DFT results

1. Li3NO4 (space group Pmn21): r2SCAN meta-GGA net magnetic moment μ 0.00 μ_B/atom
2. Ag2AuGaF6 (space group P21/c): r2SCAN+rVV10 formation energy per atom -1.77 eV/atom
3. YLi2RbSb2 (space group No. 164): HSE06 hybrid DFT theoretical energy band gap 1.18 eV
4. WI2Cl4 (space group No. 2): HSEsol mean atomic volume 30.9 Å³ per atom
5. ordered MnRh2Se1.5S2.5 (space group No. 160): r2SCAN meta-GGA maximum atomic magnetic moment μ_max 4.14 μB, spontaneous magnetization 0.00 T, ferromagnetic stabilization energy relative to the lowest competing magnetic order -67 meV per magnetic atom
6. BaMn3O4 (space group I-42m): r2SCAN+U theoretical energy band gap 1.22 eV
7. Mo2NbF9 (space group No. 164): r2SCAN+U formation energy per atom -2.83 eV/atom
8. NiSiS (space group Pca21): r2SCAN+rVV10 crystal density 4.75 g/cc, decomposition energy ΔE_d (compound minus competing phases) 152 meV atom⁻¹, E_coh 4.76 eV/atom
9. Sc3CoC4 (space group Immm): r2SCAN meta-GGA mean atomic volume 11.1 Å³ per atom [experimental value: volume = 11.11 Å³/atom (293 K, diffraction)]
10. HfGa4O8 (space group No. 12): HSE06 hybrid DFT mean atomic volume 11.7 Å³ per atom
11. PdCl2 (space group No. 148): HSE06 hybrid DFT theoretical smallest direct band-gap energy E_g,dir 2.74 eV
12. ordered Sr0.75Ca0.25O (space group No. 221): r2SCAN+rVV10, harmonic lowest zone-centre optical mode frequency calculated with r2SCAN (negative if imaginary) 105 cm^-1, highest Γ-point phonon frequency without LO-TO splitting (r2SCAN) 351 cm^-1, r2SCAN frequency of the softest cell-doubling mode (imaginary shown as negative) 93 cm^-1, wavenumber of the largest imaginary mode at the r²SCAN level (written as negative, 0 if absent) 0 cm^-1, highest r2SCAN phonon frequency 501 cm^-1, first moment of the normalized r2SCAN phonon density of states 236 cm^-1